Simulation summary

AuCu2Sn (Amm2) by PBEsol => formation energy -0.02 eV/atom
trigonal AsIn6P3Sb2 (P3m1, #156), uniaxial strain ∥ [1-100]: -1% by HISS (remark: doubtful: the result may have an error that comes from the set-up or the analysis) => energy relative to the unstrained cell 1.062 meV/atom, uniaxial stress, positive in tension -1.125 GPa
NbNiCo4 (F-43m) by HSE06 => density of states within about 0.2 eV of the Fermi level 0.612 states/eV per atom, spin polarisation near the Fermi level -52.61 %, largest spin moment on one atom 2.105 μB
wurtzite zinc(II) oxide (P6_3mc, #186), uniaxial strain ∥ [11-20]: -1% by LAK => computed band gap 1.46 eV [experiment: unstrained ZnO (wurtzite, P63mc): band gap 3.4 eV (300 K)]
monoclinic GaNa3O8P2 (C2/m, #12), at the lattice parameters of Na3InP2O8 by r²SCAN (remark: without LO-TO splitting) => highest zone-center phonon 1158 cm-1
InB3AsPSb2 (P1) by PBEsol => volume 18.1 Å³/atom
orthorhombic AgSSb (Pmn2_1, #31), at the lattice parameters of CuSbS by PBEsol => mean distance to the nearest neighbour 2.402 Å, mean distance from the Ag site to its 6 nearest neighbours 2.549 Å
TiN (P63/mmc), started as wurtzite by AM05 => volume 10.9 Å³/atom [experiment: TiN (Fm-3m): volume 9.49 Å³/atom (diffraction)]